First-principles data

1. Si3O5F2 in Ama2: DFT (r2SCAN) static relative permittivity 2
2. AsCsS2Sc2 in #164: DFT (r2SCAN) calculated density 4.14 g/cm3, decomposition energy ΔEd (compound minus competing phases) 8 meV per atom, cohesive energy per atom 4.76 eV atom⁻¹
3. MgSiSr in #62: LAK calculated minimum direct energy gap 0.39 eV
4. Br4Fr4ITl in #160: DFT (r2SCAN) ΔHf -1.7 eV atom⁻¹
5. I2Pb in #65: DFT (PBE) cell volume per atom 48 A^3/atom [lab value: I2Pb (R-3m): volume 41.84 Å³/atom (diffraction)]
6. Ca2O6TcTi in #14: hybrid DFT (HSE06) ΔHf -2.8 eV atom⁻¹
7. CaMg3Te4 in #31: hybrid DFT (HSE06) ΔHf -1.2 eV atom⁻¹
8. Mg2O4Pb in #74: DFT (r2SCAN) G 64 GPa, E 164 GPa
9. CoHMn2O6 in #4: r2SCAN+rVV10 net magnetic moment μ 0.0 μB per atom
10. H2SSi in #14: r2SCAN+D4 cell volume per atom 15 A^3/atom
11. Na2SrSbH in P4/mbm: hybrid DFT (HSE06) net magnetic moment μ 0.0 μB per atom
12. Be11CP6 in #1: r2SCAN+rVV10 net magnetic moment μ 0.0 μB per atom
13. HfN4TiZn2 in #7: hybrid DFT (HSE06) ΔHf -1.0 eV atom⁻¹
14. BrIrSe in #148, nonmagnetic calculation: r2SCAN+rVV10 calculated minimum direct energy gap 1.25 eV
15. kamiokite (Fe2Mo3O8): r2SCAN+U largest altermagnetic band splitting 0.04 eV, avg. altermagnetic splitting ΔE_avg 0.004 eV, E(lowest non-altermagnetic order) − E(lowest altermagnetic order) 0.2 meV per magnetic atom
16. NaInAl2Se4 in I422: DFT (r2SCAN) ΔHf -1.0 eV atom⁻¹
17. Ra3PbO5 in I4/mcm: DFT (r2SCAN) (remark: the crystal is unstable) reaction energy for O2 evolution 2.34 eV per molecule
18. F6TaTl in #225: DFT (r2SCAN) calculated density 3.95 g/cm3, decomposition energy ΔEd (compound minus competing phases) 31 meV per atom, cohesive energy per atom 5.09 eV atom⁻¹
19. Ba3Pb4Se2Te5 in #166: r2SCAN with spin-orbit coupling VB-edge spin splitting Δv from r2SCAN 0.000 meV, Rashba spin-orbit coupling strength at the top of the valence band in r2SCAN 0.00 eV Å, spin splitting at the bottom of the conduction band with the r2SCAN meta-GGA 0.000 meV, Rashba parameter at the conduction band minimum (r2SCAN) 0.00 eV Å, valley splitting at the valence band maximum (r2SCAN) 0.000 meV
20. KMnO2 in #31: r2SCAN+rVV10 ΔHf -2.0 eV atom⁻¹
21. C5Cs3N5Rb2S5 in #8: DFT (r2SCAN) calculated minimum direct energy gap 4.36 eV
22. Cs2NaRuF6 in Fm-3m: DFT (r2SCAN) (remark: the magnetic order is undecided) largest local moment 0.64 Bohr magnetons, Js 0.00 T, magnetic energy difference ΔE = E_other − EFM (lowest-energy other order) 0.0 meV per magnetic atom
23. Ag2Ni15Y2 in #166: DFT (r2SCAN) largest local moment 0.55 Bohr magnetons, Js 0.33 T, absolute DOS spin polarization at EF 70 %, magnetic energy difference ΔE = E_other − EFM (lowest-energy other order) 26 meV per magnetic atom
24. La3Al2Ge2 in Immm: DFT (PBE) net magnetic moment μ 0.0 μB per atom